stannite Cu2HgGeTe4 in I-42m by HSE06 => calculated minimum direct band gap 0.42 eV, calculated SOC-corrected band gap 0.13 eV
HfTeSe4 in P2/m, No. 10 by HSE06+D3 => calculated minimum direct band gap 1.06 eV, mass density 6.89 g/cm³, energy above the convex hull of competing phases 71 meV/atom
tetragonal SrMoO4 by HSE06 => calculated minimum direct band gap 5.41 eV, mass density 4.65 g/cm³, energy above the convex hull of competing phases -267 meV/atom; vs measured: density 4.701 g/cm³ (tetragonal, 298 K)
skippenite (Bi2TeSe2) in R-3m, No. 166 by r²SCAN+D4 => calculated minimum direct band gap 1.04 eV; vs measured: Bi2TeSe2 (alloy, R-3m): band gap 0.25 eV (ARPES at 10-80 K)
NaLaScSbO6 in P2_1, No. 4 by HSE06 => calculated minimum direct band gap 5.95 eV, calculated SOC-corrected band gap 5.92 eV, mass density 5.59 g/cm³, energy above the convex hull of competing phases -9 meV/atom
Cu3InO6 in Cmmm, No. 65 by r²SCAN+U => calculated minimum direct band gap 0.74 eV
Rb2PO3F in Pnma, No. 62 by HSE06+D3 => calculated minimum direct band gap 6.38 eV, mass density 3.62 g/cm³, energy above the convex hull of competing phases -28 meV/atom
BaCu2GeS4 in P3_121, No. 152 by HSE06 => calculated minimum direct band gap 2.39 eV, calculated SOC-corrected band gap 2.38 eV; vs measured: band gap 2.49 eV (UV-vis diffuse reflectance), band gap 2.47 eV (powder)
Sr3As4 in Fdd2, No. 43 by HSE06 => calculated minimum direct band gap 1.45 eV, calculated SOC-corrected band gap 1.16 eV, mass density 4.64 g/cm³, energy above the convex hull of competing phases -5 meV/atom
HgZn2Te3 in Cc, No. 9 by HSE06 => calculated minimum direct band gap 1.36 eV
Ca3Al2As4 in C2/c, No. 15 by HSE06 => calculated minimum direct band gap 1.73 eV, calculated SOC-corrected band gap 1.70 eV, mass density 3.60 g/cm³, energy above the convex hull of competing phases -20 meV/atom; vs measured: density 3.71 g/cm³ (X-ray density, X-ray diffraction)
MgBeTe2 in I-42d, No. 122 by HSE06 => calculated minimum direct band gap 2.90 eV, calculated SOC-corrected band gap 2.61 eV
MgZn2S3 in Cmc2_1, No. 36 by HSE06 => calculated minimum direct band gap 3.83 eV
α-KHoW2O8 by HSE06 (remark: 4f levels left out) => calculated minimum direct band gap 5.25 eV, calculated SOC-corrected band gap 5.16 eV
β-MgMoO4 by HSE06 => calculated minimum direct band gap 5.21 eV; vs measured: optical gap 4.97 eV (the energy at which the edge's Urbach tails converge, from 100 to 500 K, by optical absorption, on a single crystal)
NaSr3RuO6 in R-3c, No. 167 by HSE06 => calculated minimum direct band gap 2.93 eV
CuCd2GaTe4 in I-4, No. 82 by HSE06 => calculated minimum direct band gap 1.26 eV, calculated SOC-corrected band gap 1.00 eV, mass density 5.77 g/cm³, energy above the convex hull of competing phases 12 meV/atom
NdPa2O6 in P-3m1, No. 164 by HSE06 (remark: 4f levels left out) => calculated minimum direct band gap 0.95 eV
Bi3SbTe6 in P21/m by HSE06 => calculated minimum direct band gap 0.98 eV, calculated SOC-corrected band gap 0.54 eV, mass density 6.89 g/cm³, energy above the convex hull of competing phases 32 meV/atom
monoclinic LaTaO4 in P2_1/c, No. 14 by r²SCANh => calculated minimum direct band gap 4.98 eV, calculated SOC-corrected band gap 4.82 eV, mass density 7.81 g/cm³, energy above the convex hull of competing phases -56 meV/atom
chalcopyrite CdGeP2 in I-42d, No. 122 by HSE06 => calculated minimum direct band gap 1.67 eV, calculated SOC-corrected band gap 1.67 eV; vs measured: band gap 1.8 eV, band gap 1.72 eV (chalcopyrite, 300 K, direct, undoped)
Sr3VO6 in Cmc21 by HSE06 => calculated minimum direct band gap 2.32 eV
half-Heusler TaFeSb by HSE06 => calculated minimum direct band gap 2.42 eV
In5As3Se3 in Cm, No. 8 by HSE06 => calculated minimum direct band gap 0.99 eV